Calculated properties

ZnCu4Ni3 [No. 12] by r²SCAN+rVV10 (remark: the magnetic order is undecided) -> largest atomic moment 0.22 μB, magnetisation 0.07 T, size of the spin polarisation at Fermi level 19 %, lead of parallel spins over the best other order -1 meV per magnetic atom
Ti2Zn2Al [I4/mmm] by r2SCAN -> largest atomic moment 0.54 μB, magnetisation 0.00 T, size of the spin polarisation at Fermi level 0.00 %, lead of parallel spins over the best other order -6 meV per magnetic atom
SnTi12Sb3 [No. 47] by r2SCAN -> largest atomic moment 0.73 μB, magnetisation 0.44 T, size of the spin polarisation at Fermi level 24 %, lead of parallel spins over the best other order 29 meV per magnetic atom
V8In7MnO32 [No. 2] by HSE06 (remark: the magnetic order is undecided) -> largest atomic moment 3.32 μB, magnetisation 0.07 T
TiCuF6 [No. 2] by r²SCAN+rVV10 -> largest atomic moment 0.80 μB, magnetisation 0.00 T, lead of parallel spins over the best other order -2 meV per magnetic atom
TiPt7Pd8F48 [No. 148] by r²SCAN0 (remark: the magnetic order is undecided) -> largest atomic moment 1.52 μB, magnetisation 0.22 T, lead of parallel spins over the best other order 2 meV per magnetic atom
ZnGd [No. 221] by r2SCAN -> largest atomic moment 7.30 μB, magnetisation 1.96 T, size of the spin polarisation at Fermi level 13 %, lead of parallel spins over the best other order 36 meV per magnetic atom; vs experimental value: net moment 3.68 μB/atom (at 5 K, from magnetisation curves, on a polycrystal)
orthorhombic perovskite VScO3 by HSE06 -> largest atomic moment 1.51 μB, magnetisation 0.00 T, lead of parallel spins over the best other order -2 meV per magnetic atom
AlMn5 [No. 164] by r2SCAN -> largest atomic moment 3.75 μB, magnetisation 0.48 T, size of the spin polarisation at Fermi level 8 %, lead of parallel spins over the best other order -173 meV per magnetic atom
Ti5Al3 [I4/mcm] by r2SCAN -> largest atomic moment 0.77 μB, magnetisation 0.00 T, size of the spin polarisation at Fermi level 0.00 %, lead of parallel spins over the best other order -11.7 meV per magnetic atom
Cu2CeLiAs2 [No. 164] by r2SCAN (remark: the magnetic order is undecided) -> largest atomic moment 0.97 μB, magnetisation 0.11 T, size of the spin polarisation at Fermi level 63 %, lead of parallel spins over the best other order 4 meV per magnetic atom
CrOBr [Pmmn] by r²SCAN+U+rVV10 (remark: the magnetic order is undecided) -> largest atomic moment 2.47 μB, magnetisation 0.67 T, lead of parallel spins over the best other order 0.0 meV per magnetic atom
FeCo6 [R-3] by r2SCAN -> largest atomic moment 2.88 μB, magnetisation 2.07 T, size of the spin polarisation at Fermi level 65 %, lead of parallel spins over the best other order 177 meV per magnetic atom
CoU2Ge2 [No. 12] by r2SCAN -> largest atomic moment 1.92 μB, magnetisation 0.00 T, size of the spin polarisation at Fermi level 0.00 %
Co4Mn3Ge [No. 123] by r2SCAN -> largest atomic moment 3.14 μB, magnetisation 1.65 T, size of the spin polarisation at Fermi level 92 %, lead of parallel spins over the best other order 42 meV per magnetic atom
NbBi7Si8O28 [No. 1] by r2SCAN (remark: the magnetic order is undecided) -> largest atomic moment 0.93 μB, magnetisation 0.04 T, lead of parallel spins over the best other order 0.0 meV per magnetic atom
α-Sn3Co by r²SCAN+rVV10 -> largest atomic moment 0.88 μB, magnetisation 0.00 T, size of the spin polarisation at Fermi level 0.00 %, lead of parallel spins over the best other order -16 meV per magnetic atom
Ti15MoS32 [R-3m] by r²SCANh (remark: the magnetic order is undecided) -> largest atomic moment 1.20 μB, magnetisation 0.02 T
RuNiNd [No. 74] by r2SCAN (remark: 4f moments left out; the magnetic order is undecided) -> largest atomic moment 0.17 μB, magnetisation 0.04 T, size of the spin polarisation at Fermi level 11 %, lead of parallel spins over the best other order 2 meV per magnetic atom
Al15PdZn8O32 [No. 12] by r²SCANh (remark: the magnetic order is undecided) -> largest atomic moment 0.57 μB, magnetisation 0.02 T
KMo(AsO4)2 [C2/m] by r²SCAN+U -> largest atomic moment 0.56 μB, magnetisation 0.00 T, lead of parallel spins over the best other order -7.6 meV per magnetic atom
LiVP4O12·6H2O [C2/c] by r²SCAN+rVV10 (remark: the magnetic order is undecided) -> largest atomic moment 1.56 μB, magnetisation 0.07 T, lead of parallel spins over the best other order 0.0 meV per magnetic atom
Ruddlesden-Popper Fe2Sr3O6 [No. 139] by r2SCAN -> largest atomic moment 3.57 μB, magnetisation 0.00 T, lead of parallel spins over the best other order -265 meV per magnetic atom
AlFe2Si [No. 221] by r2SCAN (remark: the magnetic order is undecided) -> largest atomic moment 0.21 μB, magnetisation 0.10 T, size of the spin polarisation at Fermi level 59 %, lead of parallel spins over the best other order 3 meV per magnetic atom